Volume, by material and method

CoNiSn (P63/mmc). Experiment gives 12.76 Å³/atom (diffraction). Calculations give 13.82 Å³/atom with r2SCAN and 13.58 Å³/atom with r²SCAN+rVV10.

scheelite NdNbO4. Experiment gives 13.63 Å³/atom (diffraction). Calculations give 13.93 Å³/atom with PET-OMat-S (machine-learned potential) and 12.96 Å³/atom with PBEsol.

C4H6N2O4 (P-1). Measurements give 9.08 Å³/atom (150 K, diffraction). Calculations give 8.786 Å³/atom with r²SCAN+D3(BJ)-ATM, 8.56 Å³/atom with r²SCAN+rVV10 and 8.701 Å³/atom with r²SCAN+D3(BJ).

Rb4Zn7As7 (Cmcm). In the lab it is 25.44 Å³/atom (173 K, diffraction). Calculations give 24.76 Å³/atom with r²SCAN+rVV10.